BaSrCa2Sb2O (I4mm) (-1.2% biaxial strain in the (001) plane) was studied in SevenNet-0 (machine-learned potential), where its lowest ω_opt(Γ) (< 0 if imaginary) equals 52.02 cm⁻¹.
AlCdSbTe (R3m) was studied in GW (G₀W₀@r2SCAN), where its calculated band gap E_g equals 1.9 eV.
CdSbAs (P3m1) was studied in r2SCAN, where its lowest ω_opt(Γ) (< 0 if imaginary) equals 88.67 cm⁻¹.
AlHg2CuS4 (I-4) was studied in PET-MAD-S 1.6 (machine-learned potential), where its Hill-averaged shear modulus G_H equals 21.46 GPa, its VRH-averaged elastic modulus E equals 58.20 GPa, its elastic constant C11 equals 85.13 GPa, its elastic constant C12 equals 60.03 GPa, its elastic constant C13 equals 58.69 GPa and its elastic constant C33 equals 80.66 GPa.
Measurements on Si3N4 (Fd-3m) find a band gap of 4.8 eV (cubic spinel, powder, soft X-ray absorption and emission spectroscopy). γ-Si3N4 (Fd-3m) was studied in M06, where its calculated E_g^dir equals 5.779 eV.
Within PBEsol, AgCuBi2S2Te2 (C2) (remark: without LO-TO splitting) is found to have a top zone-centre optical mode of 286 cm⁻¹.
In3GaP3Sb (R3m) (+1.5% uniaxial strain along [1-100]) was studied in r2SCAN, where its lowest ω_opt(Γ) (< 0 if imaginary) equals 39.87 cm⁻¹.
HfBi2MgO6 (R3) was studied in PBEsol, where its Hill-averaged shear modulus G_H equals 45.75 GPa, its VRH-averaged elastic modulus E equals 119.4 GPa, its elastic constant C11 equals 199.7 GPa, its elastic constant C12 equals 109.0 GPa and its elastic constant C13 equals 50.05 GPa.